DFT results

| formula | symmetry | case | functional | remark | result | measured |
|---|---|---|---|---|---|---|
| ordered HfS0.5Se1.5 | Pm | - | DFT (LDA) | - | calculated smallest valence-to-conduction band gap at the same k-point 0.622 eV | HfS0.5Se1.5 (alloy, P-3m1): band gap 1.35 eV (300 K, optical absorption edge) |
| MgSiN2 | R3m | on the lattice of MgGeN2 | r2SCANh | - | calculated smallest valence-to-conduction band gap at the same k-point 2.253 eV | MgSiN2 (Pna21): smallest direct gap 6.35 eV (film, optical transmittance) |
| wurtzite AlSb | - | -0.75% biaxial strain in the (0001) plane | DFT-HSE06 | - | calculated smallest valence-to-conduction band gap at the same k-point 1.711 eV | unstrained AlSb (cubic): smallest direct gap 2.3 eV (4.2 K, at the Γ point) |
| Li4Cs2Br5Cl | I-42m | at 1.5 GPa | TASK | - | calculated smallest valence-to-conduction band gap at the same k-point 7.270 eV | - |
| beta-Ga2O3 | C2/m | - | LAK | - | calculated smallest valence-to-conduction band gap at the same k-point 3.264 eV | smallest direct gap 4.9 eV (β, ARPES) |
| Ge2Sc2S2Te3 | R3m | - | OFR2 | - | calculated smallest valence-to-conduction band gap at the same k-point 1.120 eV | - |
| BiNa2Cs | Pmmn | -1.5% uniaxial strain along [010], other dimensions held | TPSS | doubtful: the gap is so narrow that the bands may be crossed or inverted | calculated smallest valence-to-conduction band gap at the same k-point 0.160 eV | - |
| Si7C | I-42m | at 7.5 GPa | GFN1-xTB (tight binding) | - | calculated smallest valence-to-conduction band gap at the same k-point 0.489 eV | - |
| Zn3Hg2Cd3S8 | P3m1 | at 1.5 GPa | DFT-PBEsol | - | calculated smallest valence-to-conduction band gap at the same k-point 0.588 eV | - |
| ordered Ga0.4Al0.6P | Cm | on the lattice of Ga2Al3As5 | optPBE-vdW | - | calculated smallest valence-to-conduction band gap at the same k-point 1.361 eV | - |
| TeSe3O12 | P2 | +3% shear strain between [001] and [010] | RS-DDH+SOC | - | calculated smallest valence-to-conduction band gap at the same k-point 3.367 eV | - |
| VCu2RbS4 | Ama2 | +6.75% shear strain between [100] and [010] | BLYP | - | calculated smallest valence-to-conduction band gap at the same k-point 1.248 eV | unstrained VCu2RbS4 (Ama2): band gap 1.45 eV (optical measurement) |
| Zn3PbHgS3Te2 | Cm | - | r2SCANh | - | calculated smallest valence-to-conduction band gap at the same k-point 1.824 eV | - |
| orthorhombic tridymite (SiO2) | C2221 | +0.5% biaxial strain in the (001) plane | DD-RSH-CAM | - | calculated smallest valence-to-conduction band gap at the same k-point 11.00 eV | unstrained SiO2 (P42/mnm): optical gap 8.75 eV (single crystal, 290 K, optical absorption threshold) |
| SnPb2Mg2S5 | R3m | at 4 GPa | r2SCAN+SOC | doubtful: the gap is so narrow that the bands may be crossed or inverted | calculated smallest valence-to-conduction band gap at the same k-point 0.771 eV | - |
| RhSrKF6 | P312 | +1% biaxial strain in the (11-20) plane | RS-DDH | - | calculated smallest valence-to-conduction band gap at the same k-point 7.395 eV | - |
| Zn2Hg2MgSe5 | I-4m2 | - | GW (G₀W₀@r2SCAN) | - | calculated smallest valence-to-conduction band gap at the same k-point 1.348 eV | - |
| As4O7 | P-1 | - | DFT-HSE06 | - | calculated smallest valence-to-conduction band gap at the same k-point 4.200 eV; Hill shear modulus 20.63 GPa; polycrystalline Young's modulus (Hill) 48.15 GPa; isotropic Poisson ratio (VRH) 0.167; aggregate compressional wave velocity V_P 3.451 km s⁻¹; speed of sound (shear waves, polycrystal) 2.182 km s⁻¹ | - |
| NaPt2Se3 | R-3m | - | r2SCANh | - | calculated smallest valence-to-conduction band gap at the same k-point 1.337 eV | - |
| Mg2PbS3 | P-3m1 | -1% biaxial strain in the (0001) plane | DFT-r2SCAN | - | calculated smallest valence-to-conduction band gap at the same k-point 2.609 eV | - |
| PtSrBaO3 | C2/m | - | DFT-r2SCAN | - | calculated smallest valence-to-conduction band gap at the same k-point 1.276 eV | - |
| B20 RuGe | P213 | -1% uniaxial strain along [111] | evGW@r2SCAN | doubtful | calculated smallest valence-to-conduction band gap at the same k-point 0.451 eV | unstrained RuGe (B20 cubic, P213): band gap 0.15 eV (ceramic, electrical resistivity) |
| Te2Se | R3m | +2.4% biaxial strain in the (0001) plane | evGW@r2SCAN | - | calculated smallest valence-to-conduction band gap at the same k-point 0.809 eV | - |
| B2AsSb | P-4m2 | +1.5% shear strain between [100] and [001] | DSH | - | calculated smallest valence-to-conduction band gap at the same k-point 1.395 eV | - |
| PdCsI3 | C2/m | - | DFT (LDA) | - | calculated smallest valence-to-conduction band gap at the same k-point 1.009 eV | - |
| Ba2H3Br | P-3m1 | on the lattice of Ba2H3I | HISS | - | calculated smallest valence-to-conduction band gap at the same k-point 3.690 eV | - |
| N3Cl | Cmc21 | at 8 GPa | r2SCAN+D3(BJ) | - | calculated smallest valence-to-conduction band gap at the same k-point 2.006 eV | - |
| scheelite-type WBaO4 | I41/a | +1.2% shear strain between [110] and [001] | DFT-HSE06 | - | calculated smallest valence-to-conduction band gap at the same k-point 6.464 eV; elastic strain energy 0.208 meV atom⁻¹; τ 0.328 GPa | - |
| CdAlSbS | R3m | - | B1WC | - | calculated smallest valence-to-conduction band gap at the same k-point 1.035 eV | - |
| pyrochlore Ti2Lu2O7 | - | at 6 GPa | WC | - | calculated smallest valence-to-conduction band gap at the same k-point 2.642 eV | - |
| AlGaO3 | R3m | - | HSE06+D3(BJ) | - | calculated smallest valence-to-conduction band gap at the same k-point 3.617 eV | AlGaO3 (alloy, R-3c): band gap 6.45 eV (film, XPS energy-loss onset) |
| 8H-ZnS | - | -3.6% biaxial strain in the (10-10) plane, other dimensions held | DFT-PBEsol | - | calculated smallest valence-to-conduction band gap at the same k-point 2.358 eV | unstrained ZnS (8H, P63mc): band gap 3.83 eV |